## WTiRu₂C₄ (space group Pmm2)
DFT (PBEsol) results
V/N: 10 Å³ per atom

## RbCsS (space group P4/nmm)
DFT (PBEsol) results
remark: doubtful
direction-averaged hole mass mh (harmonic mean): 1.980 m_0

## stannite BeCu2SnSe4 (space group I-42m)
HSE06 hybrid DFT results
computed direct band gap: 0.708 eV

## CaO₂ (space group Cmcm)
HSE06+BSE results
ground-state direct-exciton binding energy: 2.627 eV

## ordered Hg₀.₂Cd₀.₈S₀.₂Te₀.₈ (space group R3m)
Stillinger-Weber (force field) results
remark: without LO-TO splitting
highest optical phonon frequency at Γ: 331 cm-1

## ordered ZnSn₀.₅Ge₀.₅N₂ (space group I4̄)
PET-OMat-S+D3(BJ) (machine-learned potential) results
second-order elastic constant C44: 114.8 GPa
Poisson's ratio (Hill): 0.277
speed of sound (longitudinal, polycrystalline): 6.408 km/s
transverse sound velocity vt of the polycrystalline aggregate: 3.558 km/s
Debye temperature derived from elastic moduli: 508.3 K

## In3BN2P2 (space group P-4m2), -1.5% biaxial strain in the (001) plane
DFT (PBEsol) results
lowest optical-branch frequency at the BZ center (negative for an imaginary mode): 64.59 cm-1

## alpha-MoTe₂, +1% [112̄0] uniaxial strain, lateral dimensions fixed
r²SCAN+rVV10 results
computed band gap Eg: 0.9 eV
observed: unstrained MoTe2 (2H (alpha), P63/mmc): band gap 0.96 eV (77 K, scanning tunneling spectroscopy)